{"formula": "gallium sesquioxide", "sg": "Cmc2_1", "xc": "r2SCAN+rVV10", "atomic volume [Å^3/atom]": 14.1, "experimental value": "Ga2O3 (C2/m): volume = 10.44 Å³/atom (273 K, diffraction)"}
{"formula": "CuAuS", "sg": "Cmcm", "xc": "DFT-r2SCAN", "atomic volume [Å^3/atom]": 18.6}
{"formula": "Bi2SnO4", "sg": "P21/c", "xc": "r2SCAN+rVV10", "atomic volume [Å^3/atom]": 17.0}
{"formula": "PtSb2S4", "sg": "I4cm", "xc": "r2SCAN+rVV10", "atomic volume [Å^3/atom]": 24.5}
{"formula": "Ir2FeAl", "sg": "P4/mmm", "xc": "DFT-r2SCAN", "atomic volume [Å^3/atom]": 13.5}
{"formula": "arsenic monofluoride", "sg": "P-1", "xc": "r2SCAN+rVV10", "atomic volume [Å^3/atom]": 19.0}
{"formula": "YAuF6", "sg": "I4/m", "xc": "DFT-r2SCAN", "atomic volume [Å^3/atom]": 13.9}
{"formula": "LuVBi2", "sg": "R-3m", "xc": "r2SCAN+rVV10", "atomic volume [Å^3/atom]": 26.1}
{"formula": "Cu3ScO6", "sg": "P-3m1", "xc": "DFT-r2SCAN", "atomic volume [Å^3/atom]": 10.9}
{"formula": "ScRh3O6", "sg": "P2/c", "case": "NSP calculation", "xc": "DFT-r2SCAN", "atomic volume [Å^3/atom]": 10.8}
{"formula": "CuAuGeSe3", "sg": "Iba2", "xc": "r2SCAN+rVV10", "atomic volume [Å^3/atom]": 24.1}
{"formula": "ZnAl2TaS6", "sg": "Pmc2_1", "xc": "r2SCAN+rVV10", "atomic volume [Å^3/atom]": 18.3}
{"formula": "Ni5FeTe4", "sg": "Pc", "xc": "DFT-r2SCAN", "atomic volume [Å^3/atom]": 18.6}
{"formula": "Fe5Si3", "sg": "Cmmm", "case": "NSP calculation", "xc": "DFT-r2SCAN", "atomic volume [Å^3/atom]": 10.2, "experimental value": "Fe5Si3 (P63/mcm): volume = 11.58 Å³/atom (diffraction)"}
{"formula": "Pt8CrO4(SO4)7", "sg": "P-4", "xc": "DFT-r2SCAN", "atomic volume [Å^3/atom]": 13.9}
{"formula": "AgCrVO4", "sg": "Pnma", "xc": "r2SCAN+U", "atomic volume [Å^3/atom]": 10.4}
{"formula": "TbZrVO6", "sg": "Pc", "xc": "DFT-r2SCAN", "atomic volume [Å^3/atom]": 11.8}
{"formula": "CuSc2O4", "sg": "P2_1/c", "xc": "DFT-r2SCAN", "atomic volume [Å^3/atom]": 11.5}
{"formula": "ZrTi2C", "sg": "P2/m", "xc": "DFT-r2SCAN", "atomic volume [Å^3/atom]": 15.7}
{"formula": "orthorhombic-I zirconium(IV) oxide", "xc": "DFT-r2SCAN", "atomic volume [Å^3/atom]": 11.3, "experimental value": "ZrO2 (P21/c): volume = 11.72 Å³/atom (diffraction)"}
{"formula": "Lu4O5", "sg": "P-1", "xc": "DFT-r2SCAN", "atomic volume [Å^3/atom]": 15.5}
{"formula": "In2RuO5", "sg": "P-1", "xc": "DFT-r2SCAN", "atomic volume [Å^3/atom]": 12.4}
{"formula": "Sc6O5", "sg": "C2/m", "xc": "DFT-r2SCAN", "atomic volume [Å^3/atom]": 12.1}
{"formula": "Mo2S7", "sg": "P3", "xc": "r2SCAN+rVV10", "atomic volume [Å^3/atom]": 20.1}